Computed values

Calculations on BaYCuTe3 (Cmcm) with r²SCAN+rVV10 yield a volume per atom of 31.0 Å^3/atom. In the lab, it shows a volume of 30.44 Å³/atom (diffraction). Calculations on Bi<sub>6</sub>MoO<sub>12</sub> (R-3) with r2SCAN yield a volume per atom of 15.4 Å^3/atom. With r2SCAN, we obtain for Ba<sub>3</sub>Ca<sub>2</sub>N<sub>6</sub>Si<sub>2</sub> (C2/c) a volume per atom of 17.2 Å^3/atom. Calculations on manganosite (MnO) with r²SCAN+U yield a volume per atom of 10.9 Å^3/atom. When it is measured, the volume is 10.97 Å³/atom (diffraction). Calculations on Fe9Ga7O24 (P1) with r2SCAN yield a volume per atom of 10.4 Å^3/atom. Calculations on Mg2GaSbO6 (R3) with r2SCAN yield a volume per atom of 10.5 Å^3/atom. With HSE06, we obtain for O<sub>13</sub>V<sub>6</sub> (P-1) a volume per atom of 11.5 Å^3/atom. In experiments on O13V6 (Pc), the volume is 11.52 Å³/atom (95 K, diffraction). With r²SCAN+U, we obtain for K<sub>2</sub>MnO<sub>4</sub> (Pnma) a volume per atom of 16.3 Å^3/atom. In the lab, it shows a volume of 16.65 Å³/atom (diffraction). Calculations on BiGdO<sub>3</sub> (R-3) with r2SCAN yield a volume per atom of 15.9 Å^3/atom. Calculations on CeGa<sub>2</sub>H<sub>2</sub> (P-3m1) with r2SCAN yield a volume per atom of 14.1 Å^3/atom. Calculations on MnS<sub>2</sub>Zn (P3m1) with r²SCAN+U yield a volume per atom of 20.9 Å^3/atom. With r2SCAN, we obtain for AuCaMg<sub>4</sub> (Pmma) a volume per atom of 23.9 Å^3/atom. With r2SCAN, we obtain for LiPrSb (P4/nmm) a volume per atom of 25.4 Å^3/atom. With r2SCAN, we obtain for matlockite-type BaBrF (P4/nmm) a volume per atom of 25.5 Å^3/atom. Measurements on it find a volume of 25.20 Å³/atom (diffraction). Calculations on K2P (R-3m) with r2SCAN yield a volume per atom of 31.0 Å^3/atom. With r2SCAN, we obtain for AsCrLaO (P4/nmm) a volume per atom of 18.9 Å^3/atom. Experimentally, it has a volume of 18.34 Å³/atom (300 K, diffraction).